Simulation summary

BaGe2Si2 (P-3m1) was studied in PET-OMat-S (machine-learned potential), where its mean atomic volume equals 25 Å^3/atom.
HgBe3Se4 (P-43m) was studied in DFT-HSE06, where its mean atomic volume equals 20 Å^3/atom.
Within rVV10, W2S3Te (P1) (remark: doubtful: it relaxed to a cell whose proportions differ from the given one's by over 8%) is found to have a mean atomic volume of 21 Å^3/atom.
Within DFT-PBEsol, BaPbHfZrO6 (Cm) is found to have a mean atomic volume of 14 Å^3/atom.
Within DFT-r2SCAN, HfSH2 (R3m) is found to have a mean atomic volume of 11 Å^3/atom.
Within rigid-ion Morse (force field), GeTiO4 (Pmmm) is found to have a mean atomic volume of 10 Å^3/atom.
Mg2NiRh (P4/mmm) was studied in DFT-PBEsol, where its mean atomic volume equals 14 Å^3/atom.
InAg5 (R32) was studied in PET-MAD-S 1.6 (machine-learned potential), where its mean atomic volume equals 18 Å^3/atom.
SiGe7 (P-4m2) was studied in PET-OMAD-S (machine-learned potential), where its mean atomic volume equals 22 Å^3/atom.
Sc2InAl2GaN6 (Pm) was studied in DFT-PBEsol, where its mean atomic volume equals 10 Å^3/atom.
AlCuAg2 (P4/mmm) was studied in DFT-HSE06, where its mean atomic volume equals 16 Å^3/atom.
Within DFT-PBEsol, PdKRbBr4 (Pmmm) (at a pressure of 1.5 GPa) is found to have a mean atomic volume of 31 Å^3/atom.
Within vdW-DF3-opt1, IrPt3 (Pm-3m) is found to have a mean atomic volume of 15 Å^3/atom.
GaRuSc (Cmcm) was studied in DFT-PBEsol, where its mean atomic volume equals 16 Å^3/atom.
purple plague (gold dialuminide) (Fm-3m) (-1.2% isotropic strain within the (001) plane) was studied in DFT-PBEsol, where its mean atomic volume equals 18 Å^3/atom. Experiment gives unstrained AuAl2 (Fm-3m) a volume of 18.00 Å³/atom (diffraction).
Within DFT (LDA), B4PAsSb2 (Pmm2) is found to have a mean atomic volume of 15 Å^3/atom.
Al5N3O3 (Pmm2) was studied in DFT-PBEsol, where its mean atomic volume equals 11 Å^3/atom.
Mg4TeSe3 (Pm-3m) was studied in DFT-PBEsol, where its mean atomic volume equals 22 Å^3/atom.
Ga2B2AsPSb2 (C2) was studied in DFT (LDA), where its mean atomic volume equals 19 Å^3/atom.
LaAlTa2O8 (Imm2) was studied in MS1, where its mean atomic volume equals 13 Å^3/atom.
Within HSE12+SOC, platinum ditelluride (PtTe2) (P-3m1) (-0.5% [11-20] uniaxial strain) is found to have a mean atomic volume of 26 Å^3/atom. Experimentally, unstrained PtTe2 (P-3m1) has a volume of 24.43 Å³/atom (diffraction).
Within DFT-PBEsol, SnIn2Te (I-42d) is found to have a mean atomic volume of 36 Å^3/atom.
weberite-type TaLa3O7 (+0.5% [100] uniaxial strain) was studied in DFT-PBEsol, where its mean atomic volume equals 15 Å^3/atom.
Zn3HgSeTe3 (Pmm2) was studied in HISS+SOC, where its mean atomic volume equals 28 Å^3/atom.
Within r2SCAN-L, SiSn (P-6m2) (at a pressure of 3 GPa) is found to have a mean atomic volume of 26 Å^3/atom.
Within SG4, α-IrV (-1.5% [100] uniaxial strain) is found to have a mean atomic volume of 13 Å^3/atom. In experiments on unstrained IrV (Cmmm), the volume is 13.67 Å³/atom (diffraction).
NaCl-type strontium monoxide was studied in OFR2, where its mean atomic volume equals 17 Å^3/atom. Measurements on SrO (Fm-3m) find a volume of 17.19 Å³/atom (298 K, diffraction).
Ag2SI4 (I4/m) was studied in DFT-PBEsol, where its mean atomic volume equals 32 Å^3/atom.
N2SeS2O2 (C2/c) was studied in r2SCAN+D3(BJ), where its mean atomic volume equals 18 Å^3/atom.
Pt2Sn3S8Se2 (P3m1) was studied in HSE06+D3(BJ), where its mean atomic volume equals 20 Å^3/atom.
Within r2SCAN-L, Pd3Zn (Pm-3m) (-1.5% biaxial strain in the (001) plane) is found to have a mean atomic volume of 15 Å^3/atom.
Al6P2As3Sb (Pmm2) was studied in r2SCAN+rVV10, where its mean atomic volume equals 23 Å^3/atom.